triclinic InScSiGeO7 [No. 1], +2.4% biaxial strain in the (001) plane
functional: SevenNet-0 (machine-learned potential)
volume: 13 Å³/atom

orthorhombic CoFeB [No. 46], -1.5% biaxial strain in the (001) plane
functional: DFT-PBEsol
volume: 8 Å³/atom

hexagonal NbTa2C3 [No. 189], at 4 GPa
functional: DFT-PBEsol
volume: 12 Å³/atom

tetragonal lutetium niobate (LuNbO4) [No. 115], at 4 GPa
functional: DFT-PBEsol
volume: 11 Å³/atom

gold (Au)
functional: DFT-PBEsol
volume: 17 Å³/atom
measured: volume = 16.96 Å³/atom (diffraction)

orthorhombic Ru2Si [No. 62]
functional: SevenNet-l3i5 (machine-learned potential)
volume: 13 Å³/atom

tetragonal Si2CGe [No. 122], +1.5% biaxial strain in the (100) plane
functional: DFT (LDA)
volume: 15 Å³/atom

triclinic ordered Ta0.25Nb0.75P [No. 1], Cm order
functional: DFT-r2SCAN
volume: 16 Å³/atom

rhombohedral TiSc2PbO6 [No. 155], at 6 GPa
functional: PET-MAD-S 1.6+D3(BJ) (machine-learned potential)
volume: 12 Å³/atom

T′-La2PdO4 [I4/mmm]
functional: PET-OMat-S (machine-learned potential)
volume: 15 Å³/atom
measured: volume = 14.82 Å³/atom (diffraction)

rhombohedral ordered K0.5Li0.5NbO3 [No. 155]
functional: DFT-PBE
volume: 12 Å³/atom

hexagonal zinc telluride (ZnTe) [No. 180]
functional: BLYP+D3(BJ)
volume: 25 Å³/atom
measured: ZnTe (F-43m): volume = 28.22 Å³/atom (diffraction)